PBE gives γ-TiFeH2 (Cmmm, #65) a lattice constant a of 6.132 Å, a lattice constant b of 7.025 Å, a lattice constant c of 2.776 Å, a density of 5.873 g/cm³, a mean distance to the nearest neighbour of 1.845 Å and a shortest distance from H to its first shell of neighbours of 1.778 Å. When TiFeH2 (phase not stated) is measured, the density is 5.47 g/cm³.
PBE predicts that TiTaRuCo (P4mm, #99) has a lattice constant a of 3.079 Å, a lattice constant c of 6.186 Å, a density of 11.01 g/cm³ and a mean distance to the nearest neighbour of 2.645 Å.
LDA predicts that PbHfO2S (P4/mmm, #123) (at 9 GPa) has a lattice constant a of 3.989 Å, a lattice constant c of 4.901 Å, a density of 9.575 g/cm³, a mean distance to the nearest neighbour of 2.251 Å, a shortest distance from Pb to its first shell of neighbours of 2.821 Å and a longest distance from Pb to its first shell of neighbours of 3.160 Å.
PBE gives ordered MnS0.5Te0.5 (P21/m, #11) (-2.4% uniaxial strain along [001]) a lattice constant a of 6.703 Å, a lattice constant b of 3.841 Å, a lattice constant c of 6.562 Å, a density of 5.627 g/cm³, a mean distance to the nearest neighbour of 2.622 Å and a shortest distance from Mn to its first shell of neighbours of 2.555 Å.
r²SCAN predicts that CaIn2 (P63/mmc, #194) has a lattice constant a of 4.904 Å, a lattice constant c of 7.811 Å, a density of 5.507 g/cm³ and a mean distance to the nearest neighbour of 3.035 Å. In experiments on CaIn2 (P63/mmc), a = 4.9, c = 7.75 Å (CaIn2 type).
PBE gives MnCoF4 (Cmm2, #35) (+0.8% uniaxial strain along [010]) a lattice constant a of 6.835 Å, a lattice constant b of 6.890 Å, a lattice constant c of 3.263 Å, a density of 4.103 g/cm³, a mean distance to the nearest neighbour of 2.065 Å and a shortest distance from Mn to its first shell of neighbours of 2.118 Å.
PBEsol gives Sr4RhTaO8 (C2/m, #12) a lattice constant a of 13.10 Å, a lattice constant b of 3.985 Å, a lattice constant c of 7.836 Å, a density of 6.485 g/cm³, a mean distance to the nearest neighbour of 2.111 Å and a β of the conventional cell of 107.4 °.
PBEsol gives monoclinic WO3 (P21/c) a lattice constant a of 7.615 Å, a lattice constant b of 7.499 Å, a lattice constant c of 7.699 Å, a density of 7.005 g/cm³, a mean distance to the nearest neighbour of 1.809 Å and a β of the conventional cell of 90.40 °. Measurements on it find a = 7.297, b = 7.528, c = 7.68 Å (monoclinic, powder, P21/n setting, XRD Rietveld refinement, on the paper's own axes) and a density of 7.16 g/cm³.